DFT (LDA) predicts that Rb2MnH4 (I4/mmm) (remark: not the ground state) has a net magnetization of 0.55 μB/atom.

MS1 predicts that Ag2Cu2O3 (No. 141) (remark: doubtful) has a net magnetization of 0.00 μB/atom.

OFR2 gives Ag2FeSe2O6 (No. 166) (remark: not the ground state) a net magnetization of 0.36 μB/atom.

PBEsol+SOC predicts that VCo2 (No. 71) has a net magnetization of 0.41 μB/atom.

MS-PBEl predicts that AlB2-type CrB2 (No. 191) has a net magnetization of 0.65 μB/atom.

AM05 gives ZnCuAl4O8 (No. 216) a net magnetization of 0.07 μB/atom.

DFT-PBEsol gives Fr2Ni2Br3Cl3 (No. 166) a net magnetization of 0.07 μB/atom.

optB88-vdW predicts that Ta2VFe3 (No. 194) has a net magnetization of 0.57 μB/atom.

DFT (LDA) gives CoCl2 (Fm-3m) (remark: not the ground state) a net magnetization of 1.00 μB/atom.

DFT-r2SCAN predicts that Ag3MnF7 (No. 8) has a net magnetization of 0.27 μB/atom.

DFT-HSE06 predicts that Mn5Pt (No. 65) has a net magnetization of 0.00 μB/atom.

MS1 predicts that Fe5Ga (No. 123) (on the lattice of Fe5Si) has a net magnetization of 1.94 μB/atom.

DFT (LDA) gives V2Fe (No. 139) (on the lattice of V2Ru) a net magnetization of 0.08 μB/atom.

LDA+U predicts that C10H24Cu2N4O8 (No. 2) (remark: not the ground state) has a net magnetization of 0.04 μB/atom.

DFT-PBEsol gives NiPt (No. 38) (-0.5% uniaxial strain along [001]) a net magnetization of 0.54 μB/atom. Measurements on unstrained NiPt (disordered, Fm-3m) find a saturation moment per atom of 0.25 μB (disordered, vibrating sample magnetometer).

EV93 gives Dy2BiO2 (I4/mmm) (at 2.5 GPa) a net magnetization of 1.96 μB/atom.

WC predicts that Fe3Pt2Ni (No. 12) (at 9 GPa) has a net magnetization of 1.56 μB/atom.

DFT-r2SCAN gives Fe3Sn2 (No. 166) a net magnetization of 1.38 μB/atom. When it is measured, the net moment is 1.18 μB/atom (roughly, at 5 K).

DFT-HSE06 gives C8H32B6CrO2 (No. 14) (at 4.5 GPa) (remark: not the ground state; doubtful: the run may have ended in a false, metastable or unconverged electronic or spin state) a net magnetization of 0.04 μB/atom.

DFT (LDA) gives TlFeCl6 (No. 148) a net magnetization of 0.59 μB/atom.

r2SCAN+rVV10 gives TiMn2Te6 (C2/m) (+4.5% shear strain between [010] and [001]) a net magnetization of 0.68 μB/atom.

DFT-HSE06 gives Sc3VN4 (No. 13) a net magnetization of 0.00 μB/atom.

TASK gives C10H24N2NiO6 (No. 5) (at 4 GPa) a net magnetization of 0.05 μB/atom.

rev-vdW-DF2 predicts that CsNiRhCl6 (P-31m) has a net magnetization of 0.19 μB/atom.

PBEsol+SOC gives GdCo2Ge2 (No. 139) (+3% shear strain between [001] and [100]) a net magnetization of 0.00 μB/atom.

r2SCAN+rVV10 predicts that ludlockite PbFe4As10O22 (+1% biaxial strain in the (001) plane, other dimensions held) (remark: not the ground state) has a net magnetization of 0.54 μB/atom.

DFT-PBEsol gives VPd6In (No. 123) a net magnetization of 0.02 μB/atom.

MS0 predicts that Fe3Pd5 (P4/mmm) (-2.4% uniaxial strain along [100]) has a net magnetization of 1.36 μB/atom.

BEEF-vdW predicts that Cs2MoCl4IBr (I4mm) has a net magnetization of 0.22 μB/atom.

BEEF-vdW predicts that Eu2CuAu3Ge4 (No. 21) has a net magnetization of 1.38 μB/atom.

DFT-PBEsol gives FeCo2Rh (No. 62) a net magnetization of 1.48 μB/atom.

DFT-r2SCAN predicts that Co2InAg3Al4 (No. 38) has a net magnetization of 0.13 μB/atom.